Simulation summary

At the PBEsol level, the Sm-Tc-Ga compound Sm2Tc3Ga [P6_3/mmc, no. 194] (remark: 4f moments left out) shows a net spin moment of 0.00 μB per atom.
At the r2SCAN+rVV10 level, In4SnSe2S6 [R3m, no. 160] shows a net spin moment of 0.00 μB per atom.
According to r2SCANh, the titanium tin tungsten oxide Ti15Sn4WO40 [P1, no. 1] has a net spin moment of 0.03 μB per atom.
At the r2SCAN level, the Ti-Cu-Pb compound Ti2Cu4Pb [Cmcm, no. 63] shows a net spin moment of 0.00 μB per atom.
At the r2SCAN level, Ca3Si2B15 [Cmmm, no. 65] shows a net spin moment of 0.00 μB per atom.
At the r2SCAN level, the silver uranium oxide Ag2UO4 [Cmce, no. 64] shows a net spin moment of 0.00 μB per atom.
At the r2SCAN level, Pd3Zn23 [Pm] shows a net spin moment of 0.00 μB per atom.
At the r2SCAN+rVV10 level, CdSiP2 [Pca2_1, no. 29] shows a net spin moment of 0.00 μB per atom.
According to r2SCANh, RaAgBiTe3 [Cmcm] has a net spin moment of 0.00 μB per atom.
According to r2SCAN+rVV10, Sr4YBi2AlO12 [P-1] has a net spin moment of 0.00 μB per atom.
At the r2SCAN level, Mn2C [I4/m] shows a net spin moment of 1.84 μB per atom.
At the HSE06 level, Hf2B2O7 [P21/m] shows a net spin moment of 0.00 μB per atom.
According to r2SCAN, Al2Si34C35O [Pmm2] has a net spin moment of 0.00 μB per atom.
At the r2SCAN level, the manganese aluminum germanide MnAl2Ge [Cmcm, no. 63] shows a net spin moment of 0.00 μB per atom.
According to r2SCAN, SrGa2SiO6 [P2_1/c, no. 14] has a net spin moment of 0.00 μB per atom.
According to r2SCANh, the radium beryllium arsenide RaBe2As2 [I4/mmm, no. 139] has a net spin moment of 0.00 μB per atom.
At the HSE06 level, the potassium lead molybdenum oxide KPb7Mo8O32 [P-4, no. 81] shows a net spin moment of 0.02 μB per atom.
According to r2SCAN+rVV10, Rb3Mg2BrCl6 [I4/mmm, no. 139] has a net spin moment of 0.00 μB per atom.
According to PBEsol, CsLi17Nb18O36 [P-3] has a net spin moment of 0.00 μB per atom.
At the r2SCAN level, Nb2PSe2 [P63/mmc] shows a net spin moment of 0.00 μB per atom.
At the r2SCAN level, the scandium aluminum nitride Sc35Al12N25 [C2/m, no. 12] shows a net spin moment of 0.00 μB per atom.
At the r2SCAN+U level, LiNbO3-type NiTiO3 shows a net spin moment of 0.00 μB per atom. Experimentally, NiTiO3 (R-3) has a saturation moment per atom of 0.446 μB (in a saturating field, 1.5 K, pulsed-field magnetisation).
According to r2SCAN+U, the magnesium cadmium vanadium fluoride Mg3CdV2F12 [Cmm2, no. 35] (remark: the magnetic order is undecided) has a net spin moment of 0.33 μB per atom.
According to r2SCAN, the lanthanum bismuth oxide La3BiO3 [P4_2/mnm, no. 136] has a net spin moment of 0.00 μB per atom.
According to r2SCAN+rVV10, K2Ba4C12H7 [P-3m1, no. 164] has a net spin moment of 0.00 μB per atom.
At the PBEsol level, Pd6InBBi [F-43m, no. 216] shows a net spin moment of 0.00 μB per atom.
At the r2SCAN+rVV10 level, wurtzite ZnSe [P6_3mc, no. 186] shows a net spin moment of 0.00 μB per atom.
According to r2SCAN+rVV10, the cesium yttrium copper selenide Cs5Y6CuSe12 [P-62m, no. 189] has a net spin moment of 0.00 μB per atom.
According to r2SCAN+rVV10, the calcium nickel silicide CaNiSi2 [Cmcm, no. 63] has a net spin moment of 0.00 μB per atom.
At the r2SCAN+rVV10 level, the Sc-Ta-W-Re compound Sc2Ta2W3Re2 [P-3m1, no. 164] shows a net spin moment of 0.00 μB per atom.
At the r2SCAN+rVV10 level, rocksalt ZrP shows a net spin moment of 0.00 μB per atom.
At the r2SCAN+rVV10 level, Mg6GeTe8 [Imm2, no. 44] shows a net spin moment of 0.00 μB per atom.